Simulation summary

NiCo2O2F4 (P42/mnm) | r²SCAN+U | volume per atom: 11 Å³ per atom
MgPt3O6 (Cmmm) | r²SCAN+U | volume per atom: 11 Å³ per atom
Ag4Fe3O7 (R-3) | r²SCAN+U | calculated electronic band gap: 0.6 eV
ordered Mg0.5Zn0.5S (Pmc2_1) | r²SCAN | formation enthalpy: -1.3 eV per atom
AlH3TeO6 (P6_3) | r²SCAN+rVV10 | net spin moment: 0.0 μB per atom
Mg6RuO8 (Fm-3m) | r²SCAN | net spin moment: 0.0 μB per atom
ZnMoN2 (P6_3mc) | r²SCAN with spin-orbit coupling | r²SCAN spin-splitting energy ΔE at the VBM: 0.000 meV | valence-band-edge Rashba constant calculated with r²SCAN: 0.05 eV Å | r2SCAN spin splitting at the conduction band minimum: 47 meV | ΔE_valley (VBM, r2SCAN): 0.000 meV
CrSeCl (Pmmn) | r²SCAN | formation enthalpy: -1.1 eV per atom
BaB2O4 (Aea2) | r²SCAN | formation enthalpy: -2.9 eV per atom
CoCrI4 (P2_12_12) | r²SCAN+U+rVV10 | spin polarisation of the current along its most favourable direction: 0.0 % | maximum altermagnetic spin splitting: 0.00 eV | average altermagnetic spin splitting: 0.000 eV | energy gain of the most stable altermagnetic configuration over the lowest non-altermagnetic one: -18.1 meV per magnetic atom
YCoIn5 (P4/mmm) | GGA-PBE | volume per atom: 23 Å³ per atom
K4SrU3O12 (Im-3m) | r²SCAN | bulk elastic modulus: 104 GPa
LiPtAs (Cmcm) | r²SCAN | net spin moment: 0.0 μB per atom
Ba3C2Te2 (P-3m1) | r²SCAN | net spin moment: 0.0 μB per atom
B2 TiRh (Pm-3m) | r²SCAN | volume per atom: 15 Å³ per atom; vs experiment: TiRh (P4/mmm): volume = 14.95 Å³/atom (diffraction)
NbNS4 (P-1) | r²SCAN+rVV10 | mass density: 2.76 g/cm^3 | cohesive energy Ec: 4.59 eV per atom
NaBTeO5 (Cc) | r²SCAN | calculated minimum direct energy gap: 2.74 eV
β-NiAl | derived from the RPA on formation and cohesion (on PBEsol's orbitals) | gravimetric heat of formation (RPA, exothermic positive): 1.351 kJ/g
Y2Te3 (P-3m1) | HSE | calculated minimum direct energy gap: 2.47 eV
KSb (P2_1/c) | r²SCAN+rVV10 | volume per atom: 37 Å³ per atom; vs experiment: volume = 37.39 Å³/atom (diffraction)
LiBiO3 (Pccn) | r²SCANh | net spin moment: 0.0 μB per atom
NaPH2 (P4_2/mnm) | HSE | calculated electronic band gap: 2.8 eV
Cs2LiCoCl6 (R-3m) | HSE | calculated electronic band gap: 3.2 eV
perovskite LuNiO3 (Pnma) | r²SCAN+rVV10 | formation enthalpy: -2.6 eV per atom
NaMn2F5 (P-1) | r²SCAN | maximum local moment m_max: 4.21 Bohr magnetons | saturation magnetisation μ_0M_s: 0.57 T | ferromagnetic stabilization energy relative to the lowest competing magnetic order: -20 meV per magnetic atom
KAsO3 (R-3) | r²SCAN | mass density: 2.79 g/cm^3 | formation energy with respect to competing phases: 16 meV per atom | cohesive energy Ec: 4.10 eV per atom
SrCo3Ru3As4 (P-6m2) | GGA-PBE | formation enthalpy: -0.3 eV per atom
ZrH3(BH4) (P-43m) | r²SCAN+D4 | formation enthalpy: 0.1 eV per atom
Li2MgO2 (Fdd2) | r²SCAN | net spin moment: 0.0 μB per atom
K3VSe4 (Pnma) | r²SCAN+rVV10 | calculated minimum direct energy gap: 1.41 eV
TaWC (P2_12_12), non-spin-polarized | r²SCAN | mass density: 16.00 g/cm^3 | cohesive energy Ec: 8.23 eV per atom | Fermi-level density of states: 0.35 per eV per atom
CsMn4AsSe3 (Amm2) | r²SCAN | calculated electronic band gap: 1.4 eV